Calculated properties

Formula; Space group; System; Method; Remark; Result; expt.
AlLu2O6Y; R-3; -; PET-OMAD-S (machine-learned potential); -; atomic volume 12.4 Å3/atom; -
BNb; P21/m; -; r2SCAN meta-GGA; -; atomic volume 11.4 Å3/atom; BNb (Cmcm): volume 11.39 Å³/atom (diffraction)
O4SiTi; I-4m2; -; SCAN; doubtful; orientationally averaged effective hole mass (harmonic average) 1.632 mₑ; -
BaCaOTe; P63mc; -; r2SCAN meta-GGA; -; atomic volume 31.0 Å3/atom; -
CSc3; P63/mcm; -; r2SCAN meta-GGA; -; atomic volume 20.7 Å3/atom; -
AgCuPdZn; P4mm; -; DFT (PBEsol); -; "lowest ω_opt(Γ) (< 0 if imaginary) 122.0 cm⁻¹; phonon-limited in-plane resistivity ρ_ab at room temperature 5.464 μΩ·cm; c-axis electron-phonon resistivity at room temperature 4.654 μΩ·cm; dimensionless electron–phonon coupling λ_el-ph 0.227; electron MFP at room temperature 19.11 nm"; -
MoN3Sc; Ama2; -; optB88-vdW; -; atomic volume 13.2 Å3/atom; -
AlBiInP; P2221; -; r2SCAN meta-GGA; -; heat of formation -0.19 eV/atom; -
AgAuNi2; P2/m; -; DFT-LDA; -; atomic volume 13.4 Å3/atom; -
ordered Ga0.75Al0.25Sb; P-43m; external pressure of 8 GPa; DFT (PBEsol); without LO-TO splitting; highest Γ-point phonon frequency 363 cm⁻¹; -
Mo2Ti3Zn; P4/mmm; -; TPSS; -; mean density of states in a window of roughly ±0.2 eV centred on E_F 1.197 states/eV per atom; -
Ca2O7V2; P-1; (001)-plane biaxial strain: +1%; r2SCAN meta-GGA; -; static dielectric constant 15.0; -
CsBiS2; R-3m; -; DFT (PBEsol); -; "elastic tensor component C13 28.44 GPa; elastic tensor component C33 75.32 GPa; elastic tensor component C44 26.28 GPa; Poisson's ratio ν_H in the Hill approximation 0.267; isotropic aggregate V_P 3.550 km s⁻¹; S-wave velocity of the polycrystalline material 2.002 km s⁻¹"; -
CuS2Sc; P-421m; -; r2SCAN meta-GGA; -; heat of formation -1.49 eV/atom; -
ordered Mg0.75Zn0.25O; Pmmm; external pressure of 16 GPa; PET-MAD-S 1.6 (machine-learned potential); -; "average κ_L at room temperature 36.22 W/(m K); average lattice thermal conductivity of the isotopically pure crystal at room temperature 38.77 W/(m K)"; -
Cd2HgSSe2; P3m1; -; Stillinger-Weber (force field); -; "G_Hill 29.26 GPa; Young's modulus (Voigt–Reuss–Hill average) 74.76 GPa; elastic tensor component C11 97.52 GPa; elastic tensor component C12 35.87 GPa; elastic tensor component C13 33.77 GPa; elastic tensor component C33 102.4 GPa"; -